Computed values

A neutral missing Ga atom (VGa) (site 2 of 2) in defect chalcopyrite cadmium gallium sulfide in I4̄ (calculated in a cell of 35 atoms) was studied in DFT (PBE), where its average nearest-neighbor outward relaxation at the defect site equals 0.008 Å and its maximum change in position of a host atom equals 0.108 Å.
Experiment gives C (graphene, P63/mmc) a work function of 4.6 eV (monolayer). A sheet of rhombohedral graphite (C) in R-3m (5 layers) was studied in rSCAN, where its work function equals 4.42 eV.
A sheet of BaZrTe6 in Amm2 (2 layers) was studied in DFT-LDA (remark: doubtful), where its work function equals 4.70 eV.
Within LAK, the (100) surface of Al3As2Bi in I-4m2 (8.3 Å film) is found to have an electron affinity χ of 3.95 eV.
In experiments on bulk LaAlO3 (perovskite, R-3c), the band gap is 5.6 eV. Within PBE0@PBE, rhombohedral lanthanum aluminium oxide(112̄0) in R3̄c (film 10.7 angstroms in thickness) is found to have a calculated E_g^dir of 6.236 eV.
orthorhombic MnVB₂(0 1 0) in Amm2 (film 9.0 angstroms in thickness) was studied in DFT (PBEsol), where its spin polarization near the Fermi level equals 10.07 %.
orthorhombic ordered PdGe₀.₅Si₀.₅ in Pmc2₁ was studied in DFT (PBE), where its formation energy equals -0.46 eV/atom.
cubic Cr₂MgSe₄ in Fd3̄m was studied in DFT (PBEsol), where its highest spin moment of any atom equals 2.829 μ_B.